Computed values

Q: What does PBEsol give for tetrataenite (NiFe)?
A: The density of states within about 0.2 eV of the Fermi level is 0.626 states/eV per atom, the mean Fermi velocity is 4.536 10⁵ m/s, the spin polarisation near the Fermi level is -27.58 % and the largest spin moment on one atom is 2.530 μB.
In the lab, NiFe (alloy, Fm-3m) shows an ordered moment of 2.6 μB (for Fe, neutron diffuse scattering).

Q: What does rev-vdW-DF2 give for ZnO (space group P4$_{2}$/mnm, #136)?
A: The elastic constant C33 is 223.2 GPa, the elastic constant C44 is 31.00 GPa, the Poisson's ratio (Hill average) is 0.381, the longitudinal speed of sound in a polycrystal is 5.620 km/s, the transverse speed of sound in a polycrystal is 2.462 km/s and the elastic Debye temperature is 354.8 K.
Experimentally, ZnO (P63mc) has a Debye temperature of 414 K (calorimetric, T→0 limit from published cryogenic heat capacities). Experimentally, ZnO (hexagonal, point group 6mm, P63mc) has a longitudinal speed of sound of 6400 m/s (single crystal, extensional mode). Experimentally, ZnO (wurtzite, P63mc) has a Poisson's ratio of 0.357 (single crystal, 293 K, Hill average from single-crystal constants, ultrasonic pulse) and a transverse speed of sound of 2.857 km/s (single crystal, 298 K, Hill average from single-crystal constants, ultrasonic pulse).

Q: What does PBEsol give for SnCuSc$_{2}$N$_{4}$ (space group P-6m2, #187)?
A: The density is 5.197 g/cm³, the mean distance to the nearest neighbour is 2.059 Å, the lattice constant a is 3.517 Å, the lattice constant c is 9.791 Å and the mean distance from the Sn site to its 5 nearest neighbours is 2.140 Å.

Q: What does HSE06@PBE give for InLiBr$_{2}$I$_{2}$ (space group P2/m, #10) (+1% (100) biaxial strain)?
A: The calculated smallest direct gap is 2.596 eV.

Q: What does CHGNet 0.3.0 (machine-learned potential) give for rutile TiO$_{2}$ (space group P4$_{2}$/mnm, #136)?
A: The elastic constant C44 is 92.44 GPa, the Poisson's ratio (Hill average) is 0.300, the longitudinal speed of sound in a polycrystal is 8.777 km/s, the transverse speed of sound in a polycrystal is 4.694 km/s and the elastic Debye temperature is 708.4 K.
When TiO2 (P42/mnm) is measured, the C44 is 125 GPa (rutile, single crystal, 293 K), the Poisson's ratio is 0.28 (rutile), the longitudinal speed of sound is 9.26 km/s (rutile, polycrystal, Hill average from single-crystal data), the transverse speed of sound is 5.14 km/s (rutile, polycrystal) and the Debye temperature is 781 K (from elastic constants, from Voigt-Reuss-Hill speeds of measured elastic constants).

Task: estimate the PET-OMat-S (machine-learned potential) result for Ti$_{2}$CuRu (space group P4/mmm, #123).
Answer: volume 14.6 Å³ per atom

Task: estimate the rev-vdW-DF2 result for B4N3Sb (space group P-6m2) (remark: doubtful).
Answer: lattice constant c 13.02 Å

Q: What does LDA give for a sheet of TiSSe?
A: The work function is 5.67 eV.

Task: estimate the HSE06 result for ordered Ga$_{0.5}$Al$_{0.5}$As$_{0.5}$P$_{0.5}$ (space group I2$_{1}$2$_{1}$2$_{1}$, #24).
Answer: calculated smallest direct gap 2.237 eV

Q: What does r2SCAN+D3(BJ) give for ZrHf$_{2}$S$_{3}$Se$_{3}$ (space group P3m1, #156) (+1.5% biaxial strain parallel to (0001), zero out-of-plane strain)?
A: The hole mass (harmonic mean over directions) is 0.294 m_e, the energy relative to the unstrained cell is 5.294 meV/atom and the mean in-plane stress, positive in tension is 2.369 GPa.

Task: estimate the MS2 result for FeCoPdNi (space group Pmmm).
Answer: density of states within about 0.2 eV of the Fermi level 0.344 states/eV per atom, mean Fermi velocity 5.881 10⁵ m/s, spin polarisation near the Fermi level -19.38 % and largest spin moment on one atom 3.018 μB

Q: What does PET-OMAD-S (machine-learned potential) give for SiC (space group Amm2, #38) (remark: without LO-TO splitting)?
A: The highest zone-center phonon is 848 cm⁻¹.
Experiment gives SiC (3C (zinc blende), F-43m) a highest zone-centre phonon of 797.5 cm⁻¹ (292 K, FTIR reflectance).